Computed values

Measurements on LiTaO3 (R3c) find a volume of 10.57 Å³/atom (293 K, diffraction). According to PET-MAD-S 1.6+D3(BJ) (machine-learned potential), ferroelectric lithium metatantalate (R3c) has an average volume per atom of 10.3 Å³/atom. At the DFT-LDA level, a thin (100)-oriented layer of GeSiW (approximately 8 Å thick) shows a vacuum work function of 5.06 eV. According to DFT (PBE), a two-dimensional (2D) nanosheet of SnTe4Zr (P2/m) (layer count 1) (remark: doubtful: it includes the strain energy of another functional's geometry) has a formation energy from the elements of -0.45 eV atom⁻¹. According to PBE+D3(BJ), Sb8Te5S7 (Pm) has a volumetric mass density of 5.623 g cm⁻³, a mean nearest-neighbour distance of 2.649 Å, a length of lattice vector a of 11.21 Å, a lattice constant b of 4.001 Å, a c-axis length of 12.09 Å and an interaxial angle β in the conventional cell of 91.07 degrees.